compound & space group & system & measured & theory & remark & result \\
\hline
ErIrSi3 & I4mm & -0.8% uniaxial strain along [001] & - & SevenNet-l3i5 (machine-learned potential) & - & volume per atom 17 Å3/atom \\
Sn7Ge4Si & P3m1 & - & - & OFR2 & - & average DOS within approximately ±0.4 eV of the Fermi level 0.109 states/eV per atom \\
Dy$_6$Al$_2$O & #225 & - & - & DFT-r2SCAN & - & calculated E$_g$ 0.0 eV \\
La$_3$Cu$_2$ & #139 & - & - & DFT-PBEsol & - & minimum optical phonon frequency ω$_{min}$ at the Γ point (imaginary modes negative) 52.95 cm⁻¹ \\
In2Ge2O5 & P-3m1 & - & - & rev-vdW-DF2 & - & k at 193 nm 1.429 \\
Ag$_2$CuAl & #123 & - & - & DFT-PBEsol & - & formation enthalpy -0.1 eV per atom \\
Cd$_2$MgZn$_3$S$_6$ & #6 & - & - & DFT-r2SCAN & - & harmonic mean of the directional hole effective masses 0.536 m_e \\
In$_5$N$_2$As$_2$Sb & #160 & uniaxially strained by +2% along [0001] & - & DFT-r2SCAN & - & strain averaged over the two transverse directions -0.510 % \\
ordered Dy$_2$Sn$_{0.5}$Si$_{0.5}$S & #119 & - & - & SevenNet-0 (machine-learned potential) & - & minimum optical phonon frequency ω$_{min}$ at the Γ point (imaginary modes negative) 41.50 cm⁻¹ \\
Ga$_3$BAs$_4$ & #156 & - & - & DFT (LDA) & - & volume per atom 20 Å3/atom \\
KNaZn$_3$O$_4$ & #8 & (001) biaxial strain, ε = +2.25% & - & DFT-PBEsol & doubtful & harmonic mean of the directional hole effective masses 1.076 m_e \\
PbBi$_2$Te$_2$Se$_2$ & #10 & uniaxially strained by +3% along [100] & - & r2SCAN+rVV10 & - & harmonic mean of the directional hole effective masses 0.263 m_e; E(ε) − E(0) 4.471 meV per atom; axial stress under uniaxial loading (tensile positive) 1.537 GPa \\
In4Ga2AlP7 & R3m & - & - & SCAN+rVV10 & - & electron band mass 0.12 m_e \\
HfS$_2$O$_6$ & #164 & - & - & r2SCAN+D3(BJ) & - & density 4.357 g/cc; mean nearest-neighbour distance 1.579 angstrom; lattice parameter along the a axis 5.282 angstrom; mean bond length between the Hf site and its 6 nearest neighbours 2.039 angstrom \\
Mo$_2$Co & #140 & uniaxially strained by -1.5% along [110] & - & DFT-r2SCAN & - & calculated E$_g$ 0.0 eV \\
YScO$_3$ (yttrium scandate) & #31 & - & YScO3 (amorphous): band gap 6.0 eV (film) & evGW@r2SCAN & - & calculated E$_g$ 4.4 eV \\
CaN6 & Fddd & -1.2% biaxial strain in the (100) plane & - & DFT-r2SCAN & doubtful & harmonic mean of the directional hole effective masses 5.144 m_e \\
WTi$_2$O$_6$ & #5 & - & - & DFT-HSE06 & - & average DOS within approximately ±0.2 eV of the Fermi level 0.114 states/eV per atom; electron spin polarization in an energy window around E$_F$ 99.89 %; maximum local spin moment 0.592 Bohr magnetons \\
ordered Sn$_{0.5}$Si$_{0.5}$S$_{0.5}$Se$_{1.5}$ & #11 & - & - & PET-OMAD-S+D3(BJ) (machine-learned potential) & doubtful: it relaxed to a cell whose proportions differ from the given one's by over 8% & volume per atom 21 Å3/atom \\
Mn$_2$Ir$_3$Ge & #164 & 6 GPa & - & DFT (LDA) & - & volume per atom 13 Å3/atom \\
Si$_2$H$_8$NO$_2$P & #14 & - & - & rVV10 & without LO-TO splitting & maximum zone-center phonon frequency (no LO-TO splitting) 2974 cm⁻¹ \\
HgSe (mercuric selenide) & #194 & - & HgSe (F-43m): volume 28.07 Å³/atom (diffraction) & SevenNet-0 (machine-learned potential) & - & volume per atom 30 Å3/atom \\
SnSeS & #115 & - & - & r2SCAN+D3(BJ) & - & stiffness matrix element C33 24.82 GPa; stiffness matrix element C44 11.78 GPa; VRH Poisson's ratio 0.289 \\
Hf$_2$ZnAl & #47 & - & - & DFT-PBEsol & - & volume per atom 18 Å3/atom \\